PBE gives Al2InN3 (P-3m1, #164) ((0001) in-plane biaxial strain of -1%) a strain along the (0001) plane normal of 0.297 %.
HSE06@PBE predicts that Sn2SiGeO8 (Cmmm) has a calculated E_g of 3.31 eV.
LDA gives NiTiTl (P-62m, #189) (remark: doubtful: it includes the strain energy of another functional's geometry) a heat of formation of -0.10 eV atom⁻¹.
HSE06 gives Ge2Te5V2 (P-3m1, #164) a largest single-site spin moment (m_max) of 2.097 Bohr magnetons.
PBE predicts that spinel MgO4V2 (remark: not the ground state) has a heat of formation of -2.42 eV atom⁻¹.
GW (G0W0 from PBE) gives ordered Ge0.25Si0.75 (P3m1, #156) ((0001) in-plane biaxial strain of -2.4%) a calculated E_g of 0.78 eV.
PBEsol gives ordered AlP0.25As0.5Sb0.25 (Pmm2, #25) (uniaxial strain ∥ [100]: +1.6%) a cell parameter a of 4.130 Å, a cell parameter along the b axis of 8.147 Å, a unit-cell parameter c of 5.676 Å, a mass per unit volume of 3.570 g/cm³, an average nearest-neighbor distance of 2.447 Å and a shortest center-to-vertex distance in the Sb coordination polyhedron of 2.618 Å.
PBE+D3(BJ) gives BiSbTe3 (R3m, #160) ((0001) in-plane biaxial strain of -1.5%) an energy relative to the unstrained structure of 3.165 meV/atom and an average in-plane normal stress (+ tensile, − compressive) of -1.052 GPa.
In the lab, unstrained Zr0.5Ti0.5O2 (orthorhombic, Pbcn) shows a density of 5.15 g/cm³ (theoretical density from unit cell). PBE predicts that ordered Zr0.5Ti0.5O2 (I41/amd, #141) ((100) in-plane biaxial strain of +1%) has a unit-cell parameter c of 6.493 Å, a mass per unit volume of 4.421 g/cm³, an average nearest-neighbor distance of 1.867 Å, a shortest center-to-vertex distance in the Ti coordination polyhedron of 1.813 Å, a maximum first-shell Ti–neighbour separation r_max of 1.823 Å and a strain along the (100) plane normal of -0.804 %.
SevenNet-l3i5 (machine-learned potential) predicts that BN2Sc (C2/m, #12) ((001) in-plane biaxial strain of +2.4%) has a cell volume per atom of 9.7 A^3/atom.
PBE predicts that Cd2HgS2Se (Imm2, #44) has a calculated E_g of 0.20 eV.
PBE0 gives ordered Ga0.5Al0.5N (P3m1, #156) (+3% axial strain along [0001] at fixed cross-section) a calculated E_g of 4.56 eV.
PBEsol gives GeSi7 (I-42m) a bulk modulus of 91 GPa.
optB88-vdW predicts that Al2Se2Te (R3m, #160) has a min. optical phonon freq. at Γ (imag. as negative) of -101.2 cm^-1.
CHGNet 0.3.0 (machine-learned potential) gives N2OZr2 (P1, #1) (uniaxial strain ∥ [001]: -4.5%) an energy relative to the unstrained structure of 8.879 meV/atom and a longitudinal stress in uniaxial tension (+) or compression (−) of -4.967 GPa.
PBEsol predicts that a freestanding sheet of Br2Co (remark: without LO-TO splitting) has a highest optical phonon frequency at Γ of 209 cm^-1.
PBE+U gives CoNaO6Ti2 (P4mm, #99) a heat of formation of -2.66 eV atom⁻¹.
PBE gives CsMgF3 (Pm-3m) (+3% uniaxial strain along [111]) a calculated minimum direct band gap of 6.392 eV.
vdW-DF-C09 predicts that OSTa (Cmmm, #65) (remark: without LO-TO splitting) has a highest optical phonon frequency at Γ of 637 cm^-1.
SevenNet-0 (machine-learned potential) predicts that ordered CdSn0.5Ge0.5O3 (R3, #146) has a cell volume per atom of 12.7 A^3/atom.
In the lab, unstrained InN (P63mc) shows a volume of 15.39 Å³/atom (diffraction). PBE+D3 predicts that InN ((10-10) in-plane biaxial strain of +3%) has a cell volume per atom of 16.3 A^3/atom.
GFN1-xTB (tight binding) gives fluorite-type CoSi2 (Fm-3m) (+1% uniaxial strain along [111], other dimensions held) an energy relative to the unstrained structure of 1.012 meV/atom and a longitudinal stress in uniaxial tension (+) or compression (−) of 2.320 GPa.
LDA predicts that MoNbSi8W2 (P2/m, #10) ((010) in-plane biaxial strain of +1%) has a cell parameter a of 6.469 Å, a cell parameter along the b axis of 3.176 Å, a unit-cell parameter c of 8.593 Å, a mass per unit volume of 7.930 g/cm³, an average nearest-neighbor distance of 2.613 Å and a shortest center-to-vertex distance in the Mo coordination polyhedron of 2.610 Å.
PBE gives HfSrZn2 (P4/mmm, #123) (uniaxial strain ∥ [001]: -1%) a cell parameter a of 3.491 Å, a unit-cell parameter c of 7.377 Å, a mass per unit volume of 7.330 g/cm³, an average nearest-neighbor distance of 2.981 Å, a shortest center-to-vertex distance in the Zn coordination polyhedron of 2.866 Å and a maximum first-shell Zn–neighbour separation r_max of 2.910 Å.